SOGGA gives In3GaS4Te2 (space group Cm, #8) an average DOS within approximately ±0.2 eV of the Fermi level of 0.079 states/eV per atom. r2SCAN meta-GGA predicts that Zn4Bi2IBr (space group I-4, #82) has a ΔH_f of -0.24 eV/atom. r²SCAN+D3(BJ) predicts that FrK4Br5 (space group Immm, #71) (uniaxially strained by +3.6% along [010]) (remark: without LO-TO splitting) has a highest phonon wavenumber at q = 0 (without LO–TO splitting) of 147 cm-1. HSE06 hybrid DFT predicts that quaternary Heusler MnCoNiSn (space group F-43m) has a cell volume per atom of 14.1 Å3/atom. r2SCAN meta-GGA gives Na2CdSiSe2Te2 (space group C2, #5) (in the unit cell of Ag2CdSiSe2Te2) a minimum optical phonon frequency ω_min at the Γ point (imaginary modes negative) of 28.29 cm-1. DFT (PBEsol) predicts that distrontium copper trioxide (space group Immm, #71) (+2% (010) biaxial strain, out-of-plane dimension fixed) has an average DOS within approximately ±0.2 eV of the Fermi level of 0.121 states/eV per atom, a strain energy E_s of 8.354 meV per atom and a mean in-plane stress σ_∥ (positive = tensile) of 4.474 GPa. r2SCAN meta-GGA predicts that zinc blende carborundum ((111) biaxial strain, ε = +1%) has a cell volume per atom of 10.5 Å3/atom. Measurements on unstrained SiC (F-43m) find a volume of 10.35 Å³/atom (diffraction). r²SCAN+D4 predicts that Bi3SbTe4Br4 (space group Cm) (remark: doubtful: it includes the strain energy of another functional's geometry) has a mixing enthalpy with respect to P21/m SbTeBr and P21/m BiTeBr of -1.584 meV per atom. HSE06 hybrid DFT predicts that AgCuZnSnTe4 (space group I-4, #82) has a computed minimum vertical band gap of 0.415 eV and a directionally averaged hole effective mass (harmonic mean) of 0.141 m₀. HSE06 hybrid DFT gives magnesium metasilicate post-perovskite (space group Cmcm, #63) a ΔH_f of -2.68 eV/atom. Measurements on MgSiO3 (enstatite, Pbca) find a formation enthalpy of -3.2109 eV/atom (298 K). HISS gives FeRhPt4 (space group Amm2, #38) (in the unit cell of FeRhNi4) a magnetic moment of 1.11 μ_B/atom. PET-OMat-S (machine-learned potential) predicts that Hf2MnPd (space group Fm-3m, #225) has a cell volume per atom of 17.0 Å3/atom. PET-OMat-S (machine-learned potential) predicts that pentacopper silicide (space group P-62m, #189) has a second-order elastic constant C44 of 47.62 GPa, a VRH Poisson's ratio of 0.351, a polycrystalline P-wave velocity of 5.014 km s⁻¹, a polycrystalline shear wave velocity of 2.401 km s⁻¹ and a Debye temperature from elastic constants of 352.6 K. HSE06 hybrid DFT predicts that CsAgTe (space group P4/nmm, #129) (remark: without LO-TO splitting) has a highest phonon wavenumber at q = 0 (without LO–TO splitting) of 101 cm-1. HSE06 hybrid DFT gives Cd4Zn2SeS3Te2 (space group C2, #5) (-4.5% (001) biaxial strain, out-of-plane dimension fixed) a computed E_g of 1.76 eV. PBEsol+D3(BJ) predicts that Mg2Cd3S4Se (space group R3m, #160) ((10-10) biaxial strain, ε = +1.5%) has a computed minimum vertical band gap of 0.919 eV. DFT-LDA predicts that Sb2Se2Te (space group R-3m) (-2% uniaxial strain along [11-20]) has a cell volume per atom of 27.1 Å3/atom. When unstrained Sb2Se2Te (R3m) is measured, the volume is 28.79 Å³/atom (diffraction). r2SCAN meta-GGA gives In2BiSb (space group P-4m2, #115) a density ρ of 6.308 g/cc, an avg. NN distance r_NN of 2.870 Å, an average bond length from Sb to its 4 closest atoms of 2.857 Å and an average bond length from Bi to its 4 closest atoms of 2.908 Å. TPSSh predicts that Mg4Cd2TeSe5 (space group P1, #1) (uniaxially strained by -1% along [001]) has a computed minimum vertical band gap of 2.572 eV. MACE-MPA-0 (machine-learned potential) predicts that RuRh2Zn (space group Cmmm) has a bulk modulus B of 226 GPa. r2SCAN meta-GGA gives Sn3GeSi (space group R3m, #160) (+1.8% shear deformation between [1-100] and [0001]) a minimum optical phonon frequency ω_min at the Γ point (imaginary modes negative) of 31.01 cm-1. PET-OMat-S (machine-learned potential) predicts that Al2In2P3Sb (space group Pmm2, #25) has a ΔH_f of -0.30 eV/atom. r2SCAN meta-GGA predicts that Cs2SiCl5Br (space group I4mm, #107) has a m_e* of 0.64 m₀. evGW0@r²SCAN predicts that Ca2HgZnSe4 (space group R3m) has a computed minimum vertical band gap of 1.582 eV. rVV10 gives tetradymite-type Sb2SeTe2 (+6.75% shear deformation between [1-100] and [0001]) a strain energy E_s of 7.427 meV per atom and a τ of 0.842 GPa. DFT (PBEsol) predicts that PrScSi (space group I4/mmm) has a ΔH_f of -0.57 eV/atom. vdW-DF3-opt2 gives InB2N2P (space group P3m1, #156) a cell volume per atom of 12.2 Å3/atom. MACE-MPA-0+D3(BJ) (machine-learned potential) gives MgCd2HgSeTe3 (space group Cm, #8) a bulk modulus B of 40 GPa. DFT (PBEsol) gives C (space group Fd-3m) (-0.5% uniaxial strain along [110]) (remark: without LO-TO splitting) a highest phonon wavenumber at q = 0 (without LO–TO splitting) of 1323 cm-1. As measured, unstrained C (diamond, Fd-3m) has a highest zone-centre phonon of 1332 cm⁻¹ (single crystal, T2g, Raman). GW (G₀W₀@PBEsol) gives silicon(IV) bromide (space group I-42m, #121) a computed minimum vertical band gap of 7.348 eV. optB88-vdW predicts that rock salt lead monoselenide (space group Fm-3m, #225) (+1.8% shear deformation between [001] and [110]) has a computed minimum vertical band gap of 0.430 eV. When unstrained PbSe (rocksalt, Fm-3m) is measured, the smallest direct gap is 0.29 eV (300 K, direct). HSE06 hybrid DFT gives MoGaB4 (space group Immm, #71) a minimum optical phonon frequency ω_min at the Γ point (imaginary modes negative) of 43.46 cm-1.